Simulation summary

Ba2CaOsO6 (space group Fm-3m), +0.75% biaxial strain in the (111) plane / DFT (PBEsol) / cell parameter a: 8.368 Å / crystal density: 6.813 g/cm3 / average nearest-neighbor distance: 2.161 Å / relative change in the (111) interplanar spacing: -0.656 %; vs lab value: unstrained Ba2CaOsO6 (B-site ordered cubic double perovskite, Fm-3m): a = 8.346 Å (powder, 3.5 K, Rietveld refinement)
WBi2O6 (space group Aea2, no. 41), +0.8% strain applied along the [001] axis / DFT (PBEsol) / cell parameter a: 5.464 Å / length of lattice vector b: 16.46 Å / c lattice constant: 5.519 Å / crystal density: 9.337 g/cm3 / average nearest-neighbor distance: 1.996 Å / minimum first-shell distance around W: 1.802 Å; vs lab value: WBi2O6 (Aea2): a = 5.461 Å (nanostructure, powder XRD, on the paper's own axes); unstrained WBi2O6 (Pca21): density 9.5 g/cm³
WHfTe4 (space group P3m1), at 6 GPa / rev-vdW-DF2 / cell parameter a: 3.622 Å / c lattice constant: 12.99 Å / crystal density: 9.817 g/cm3 / average nearest-neighbor distance: 2.775 Å / minimum first-shell distance around Te: 2.738 Å / maximum distance from Te to its first-shell neighbors: 2.819 Å
TiPbO3 (space group P4mm, no. 99) / DFT-LDA / cell parameter a: 3.865 Å / c lattice constant: 4.030 Å / crystal density: 8.358 g/cm3 / average nearest-neighbor distance: 2.001 Å; vs lab value: a = 3.9 Å (tetragonal perovskite, ceramic, 300 K, powder XRD), density 7.95 g/cm³ (tetragonal, single crystal, 293 K)
NbTaCN (space group P3m1, no. 156), -1.2% isotropic strain within the (0001) plane / DFT (PBEsol) / cell parameter a: 2.973 Å / c lattice constant: 5.484 Å / crystal density: 11.86 g/cm3 / average nearest-neighbor distance: 2.187 Å / minimum first-shell distance around Nb: 2.180 Å / maximum distance from Nb to its first-shell neighbors: 2.219 Å
Nb5C2N3 (space group Immm), +2.4% biaxial strain in the (001) plane / DFT (PBE) / cell parameter a: 3.215 Å / length of lattice vector b: 4.533 Å / c lattice constant: 15.53 Å / crystal density: 7.785 g/cm3 / average nearest-neighbor distance: 2.214 Å / minimum first-shell distance around N: 2.230 Å
ordered Sn0.75Si0.25 (space group P-4m2, no. 115), +0.8% strain applied along the [110] axis / r2SCAN meta-GGA / cell parameter a: 4.450 Å / c lattice constant: 6.300 Å / crystal density: 5.115 g/cm3 / average nearest-neighbor distance: 2.690 Å / minimum first-shell distance around Si: 2.652 Å / maximum distance from Si to its first-shell neighbors: 2.652 Å
Zn2CaP2 (space group P-3m1, no. 164) / DFT (PBEsol) / cell parameter a: 3.988 Å / c lattice constant: 6.734 Å / crystal density: 4.168 g/cm3 / average nearest-neighbor distance: 2.507 Å; vs lab value: a = 4.038, c = 6.836 Å (trigonal P-3m1 Zintl phase, powder X-ray diffraction refinement)
AlVC2 (space group P3m1), +2% biaxial strain in the (0001) plane / DFT (PBE) / cell parameter a: 3.447 Å / c lattice constant: 9.041 Å / crystal density: 3.640 g/cm3 / average nearest-neighbor distance: 1.964 Å / minimum first-shell distance around Al: 1.996 Å / maximum distance from Al to its first-shell neighbors: 2.168 Å
NbSiC2 (space group R3m, no. 160) / DFT (PBE) / cell parameter a: 3.208 Å / c lattice constant: 16.69 Å / crystal density: 4.858 g/cm3 / average nearest-neighbor distance: 1.968 Å / minimum first-shell distance around Si: 1.929 Å / maximum distance from Si to its first-shell neighbors: 1.959 Å
Cr2LuLiO6 (space group Pmn21, no. 31) / PBE+U / cell parameter a: 7.332 Å / length of lattice vector b: 5.421 Å / c lattice constant: 5.091 Å
TiSc4N4P (space group Cm, no. 8), -4.5% isotropic strain within the (100) plane / DFT (PBEsol) / cell parameter a: 10.92 Å / length of lattice vector b: 3.040 Å / c lattice constant: 7.765 Å / crystal density: 4.620 g/cm3 / average nearest-neighbor distance: 2.156 Å / minimum first-shell distance around Sc: 2.095 Å
Al2In2P3As (space group R3m, no. 160), -1.2% isotropic strain within the (0001) plane / DFT (PBE) / cell parameter a: 4.042 Å / c lattice constant: 40.33 Å / crystal density: 3.940 g/cm3 / average nearest-neighbor distance: 2.430 Å / minimum first-shell distance around As: 2.475 Å / maximum distance from As to its first-shell neighbors: 2.661 Å
Cu2AgCo5 (space group Pm, no. 6), +0.8% isotropic strain within the (100) plane / DFT (PBE) / cell parameter a: 5.115 Å / length of lattice vector b: 4.184 Å / c lattice constant: 5.242 Å / crystal density: 9.032 g/cm3 / average nearest-neighbor distance: 2.490 Å / minimum first-shell distance around Ag: 2.554 Å
MnCaO2 (space group C2/m, no. 12), -0.8% isotropic strain within the (001) plane / DFT (PBE) / cell parameter a: 5.660 Å / length of lattice vector b: 3.276 Å / c lattice constant: 5.659 Å / crystal density: 4.272 g/cm3 / average nearest-neighbor distance: 2.286 Å / minimum first-shell distance around Mn: 2.264 Å
Bi2KRbO4 (space group C2, no. 5) / DFT (PBE) / cell parameter a: 8.085 Å / length of lattice vector b: 8.554 Å / c lattice constant: 6.090 Å / crystal density: 5.815 g/cm3 / average nearest-neighbor distance: 2.287 Å / conventional unit-cell parameter β: 124.7 °
InAlO3 (space group R-3c) / DFT (PBE) / cell parameter a: 5.226 Å / c lattice constant: 13.03 Å / crystal density: 6.136 g/cm3 / average nearest-neighbor distance: 1.963 Å
Mn2ZnTe4 (space group Fd-3m, no. 227) / DFT (PBE) / cell parameter a: 11.49 Å / crystal density: 6.002 g/cm3 / average nearest-neighbor distance: 2.697 Å / minimum first-shell distance around Zn: 2.666 Å / maximum distance from Zn to its first-shell neighbors: 2.666 Å; vs lab value: a = 11 Å (spinel, sample contains ZnTe and unknown impurity, X-ray diffraction)
Al2PtRh (space group P4/mmm, no. 123) / DFT (PBEsol) / cell parameter a: 3.090 Å / c lattice constant: 5.754 Å / crystal density: 10.64 g/cm3 / average nearest-neighbor distance: 2.606 Å / minimum first-shell distance around Pt: 2.636 Å / maximum distance from Pt to its first-shell neighbors: 3.090 Å
GaAlB2P4 (space group P-42m, no. 111) / DFT (PBEsol) / cell parameter a: 4.905 Å / c lattice constant: 5.182 Å / crystal density: 3.226 g/cm3 / average nearest-neighbor distance: 2.106 Å
Nb2TiN3 (space group Immm, no. 71) / DFT (PBE) / cell parameter a: 3.067 Å / length of lattice vector b: 4.363 Å / c lattice constant: 9.334 Å / crystal density: 7.332 g/cm3 / average nearest-neighbor distance: 2.149 Å / minimum first-shell distance around Nb: 2.187 Å
Zr2HfGeO8 (space group I-4, no. 82), -0.5% isotropic strain within the (001) plane / DFT (PBEsol) / cell parameter a: 4.967 Å / c lattice constant: 10.45 Å / crystal density: 7.235 g/cm3 / average nearest-neighbor distance: 1.938 Å / minimum first-shell distance around Zr: 2.033 Å / maximum distance from Zr to its first-shell neighbors: 2.216 Å
Zr2SSeTe2 (space group P3m1, no. 156), +1% strain applied along the [1-100] axis / PBE+D3(BJ) / cell parameter a: 3.761 Å / c lattice constant: 12.94 Å / crystal density: 5.787 g/cm3 / average nearest-neighbor distance: 2.721 Å / minimum first-shell distance around S: 2.553 Å / maximum distance from S to its first-shell neighbors: 2.557 Å
Si7C6Ge (space group Cm) / r2SCAN meta-GGA / cell parameter a: 10.89 Å / length of lattice vector b: 3.200 Å / c lattice constant: 9.777 Å / crystal density: 3.347 g/cm3 / average nearest-neighbor distance: 1.855 Å / conventional unit-cell parameter β: 96.50 °
NiAuSn8 (space group C222) / DFT (PBEsol) / cell parameter a: 6.400 Å / length of lattice vector b: 11.43 Å / c lattice constant: 6.428 Å / crystal density: 8.515 g/cm3 / average nearest-neighbor distance: 2.713 Å / minimum first-shell distance around Au: 2.853 Å
Li6S2HI (space group C2), +1.5% biaxial strain in the (001) plane / DFT (PBEsol) / cell parameter a: 6.763 Å / length of lattice vector b: 6.124 Å / c lattice constant: 8.912 Å / crystal density: 2.116 g/cm3 / average nearest-neighbor distance: 2.221 Å / minimum first-shell distance around H: 1.849 Å
Al4SiO8 (space group C2/m, no. 12), at 1.5 GPa / r2SCAN meta-GGA / cell parameter a: 11.72 Å / length of lattice vector b: 2.850 Å / c lattice constant: 9.017 Å / crystal density: 3.578 g/cm3 / average nearest-neighbor distance: 1.759 Å / first-shell ⟨d⟩ at the Al site: 1.846 Å; vs lab value: Al4.8Si1.2O9.6 (alloy, mullite, Pbam) at ambient pressure: density 3.12 g/cm³ (single crystal, X-ray density)
KO3Br (space group R3m, no. 160) / DFT (PBE) / cell parameter a: 6.049 Å / c lattice constant: 8.788 Å / crystal density: 2.988 g/cm3 / average nearest-neighbor distance: 1.930 Å; vs lab value: a = 6.01, c = 8.162 Å (295 K, powder X-ray diffraction), density 3.27 g/cm³
Mo2VCsO8 (space group P-3m1, no. 164), at 2 GPa / DFT (PBEsol) / cell parameter a: 5.635 Å / c lattice constant: 7.535 Å / crystal density: 4.037 g/cm3 / average nearest-neighbor distance: 1.885 Å / minimum first-shell distance around Cs: 3.070 Å / maximum distance from Cs to its first-shell neighbors: 3.271 Å; vs lab value: Mo2VCsO8 (P-3m1) at ambient pressure: a = 5.662, c = 7.976 Å (diffraction)
TiZrHf2N4 (space group P2/m, no. 10), -2% isotropic strain within the (100) plane / DFT (PBEsol) / cell parameter a: 5.516 Å / length of lattice vector b: 3.088 Å / c lattice constant: 5.342 Å / crystal density: 10.65 g/cm3 / average nearest-neighbor distance: 2.196 Å / minimum first-shell distance around Zr: 2.228 Å
TiCr3Al2C2 (space group P3m1) / DFT (PBEsol) / cell parameter a: 2.866 Å / c lattice constant: 12.82 Å / crystal density: 5.131 g/cm3 / average nearest-neighbor distance: 2.136 Å / minimum first-shell distance around C: 1.944 Å / maximum distance from C to its first-shell neighbors: 2.060 Å
Na2La2Ti3O10 (space group I4/mmm) / r2SCAN meta-GGA / cell parameter a: 3.843 Å / c lattice constant: 28.59 Å / crystal density: 4.936 g/cm3 / average nearest-neighbor distance: 2.003 Å; vs lab value: a = 3.835, c = 28.574 Å (diffraction)